Calculated properties

In₂Ga₂AlN₅ (No. 160) by DFT-r2SCAN -> minimum optical phonon frequency ω_min at the Γ point (imaginary modes negative) 59.42 cm-1
Ba₂InBiO₆ (No. 225) by MACE-MPA-0+D3(BJ) (machine-learned potential) (remark: without LO-TO splitting) -> highest Γ-point phonon frequency 689 cm-1
TiOsCoGa (No. 216) by DFT-HSE06 (remark: without LO-TO splitting) -> highest Γ-point phonon frequency 282 cm-1
Nb4W5 (P-3m1) by DFT (LDA) (remark: doubtful) -> density of states within about 0.2 eV of the Fermi energy 0.487 states/eV per atom
WHf₃Te₈ (No. 187) by rVV10 -> minimum optical phonon frequency ω_min at the Γ point (imaginary modes negative) 10.94 cm-1
MgGa₂SiN₄ (No. 121), at 9 GPa by DFT (LDA) -> average volume per atom 10.5 Å³/atom
CuGaCl4 (I-4), +2% biaxial strain in the (001) plane, other dimensions held by DD-r2SCANH -> computed electronic band gap 5.69 eV
PdAuIn₂ (No. 123) by PET-OMat-S (machine-learned potential) -> isotropic shear modulus μ (Hill approximation) 9.38 GPa, Young's modulus (Voigt–Reuss–Hill average) 27.23 GPa, elastic stiffness c11 112.8 GPa, elastic stiffness c12 83.81 GPa, elastic stiffness c13 87.96 GPa, elastic stiffness c33 110.2 GPa
Rb₂RuClBr₅ (No. 107), lattice parameters set to Cs₂RuClBr₅ values by DFT-r2SCAN -> highest spin magnetic moment among all atomic sites 1.491 Bohr magnetons
CdPb₂S₃ (No. 71) by GW (G₀W₀@r2SCAN) -> computed minimum direct energy gap 1.804 eV
KBaI₃ (No. 63) by DFT-PBEsol -> electron effective mass 0.72 m_0
CuInGeS₄ (No. 82), +3% (100) biaxial strain by DD-RSH-CAM -> computed minimum direct energy gap 2.743 eV
HgZn₄SeTe₄ (No. 8), +1.5% (001) biaxial strain by DFT-HSE06 -> average volume per atom 29.3 Å³/atom
Ag₅Sn (No. 189), +2% biaxial strain in (0001), no Poisson relaxation by DFT-HSE06 (remark: without LO-TO splitting) -> highest Γ-point phonon frequency 142 cm-1
Ga₂SeSTe (No. 9) by r2SCAN+D3(BJ)-ATM (remark: doubtful) -> mh* (harmonic average over directions) 0.552 m_0
rhombohedral aluminum carbide (No. 166), [11̄00] axis strained uniaxially by -4.5% by CHGNet 0.3.0 (machine-learned potential) -> strain energy Es 12.03 meV atom⁻¹, tension-positive uniaxial stress -7.122 GPa
CaZn₄O₅ (No. 139) by DFT-PBEsol -> electron effective mass 0.19 m_0
Pd₅Zn (No. 189) by DFT-r2SCAN -> average volume per atom 14.7 Å³/atom
Co3Ni (Pm-3m), at 1.5 GPa by revTPSS -> density of states within about 0.2 eV of the Fermi energy 1.003 states/eV per atom, ⟨vF⟩ 3.116 10⁵ m/s, spin polarization near EF -70.99 %, highest spin magnetic moment among all atomic sites 1.682 Bohr magnetons
VMoIrCu (No. 47) by PET-OMat-S (machine-learned potential) -> isotropic shear modulus μ (Hill approximation) 108.9 GPa, Young's modulus (Voigt–Reuss–Hill average) 281.3 GPa, Poisson's ratio (Voigt–Reuss–Hill average) 0.292, polycrystalline longitudinal sound velocity 5.522 km/s, polycrystalline transverse sound velocity 2.993 km/s, Debye characteristic temperature from elastic data 415.0 K
Cs2AgAuTiS4 (C222), at 2 GPa by HISS+SOC -> average volume per atom 26.2 Å³/atom
Al₂Ge₂Se₃S (No. 42) by DFT-PBEsol -> E_f -0.51 eV per atom
Pt₂PdGe (No. 69) by DFT-r2SCAN -> average volume per atom 15.1 Å³/atom
CoBi₂O₆ (No. 162), +2.4% uniaxial deformation along [0001], cell otherwise fixed by DFT-HSE06 -> magnetic moment per atom 0.33 μB per atom
Ga₆N₂P₃As (No. 156), +3% (0001) biaxial strain by HISS -> average volume per atom 18.1 Å³/atom
Cr5MoSi2 (P-4m2) by DFT-r2SCAN -> calculated density 7.213 g/cm³, mean nearest-neighbour distance 2.321 Å, cell parameter a 4.540 Å, cell length c 4.603 Å, average bond length from Mo to its 14 closest atoms 2.658 Å, average bond length from Cr to its 14 closest atoms 2.649 Å
La₄In₄SeS (No. 12) by SevenNet-l3i5 (machine-learned potential) -> minimum optical phonon frequency ω_min at the Γ point (imaginary modes negative) 42.84 cm-1
B₂Al₂NAs₂P (No. 1) by DFT-HSE06 -> calculated density 3.972 g/cm³, mean nearest-neighbour distance 1.866 Å, cell parameter a 4.956 Å, length of lattice vector b 4.968 Å, cell length c 5.677 Å, average bond length from P to its 2 closest atoms 2.006 Å
chalcopyrite copper aluminum diselenide, -2% (100) biaxial strain by SevenNet-0 (machine-learned potential) -> average volume per atom 21.9 Å³/atom [measured: unstrained CuAlSe2 (I-42d): volume = 21.54 Å³/atom (diffraction)]
TiSi₂O₆ (No. 5) by rigid-ion Morse (force field) -> SiO₂–TiO₂ mixing energy (P3221 endmembers as reference) 15.05 meV atom⁻¹
CsHS (P21/m) by SG4 -> E_f -0.75 eV per atom [measured: CsHS (Pm-3m): formation enthalpy = -263.2 kJ/mol]
ScAl₃AsS₃ (No. 71) by DFT-PBEsol -> density of states within about 0.4 eV of the Fermi energy 0.504 states/eV per atom, maximum phonon frequency at Γ (simulation cell) 320.8 cm-1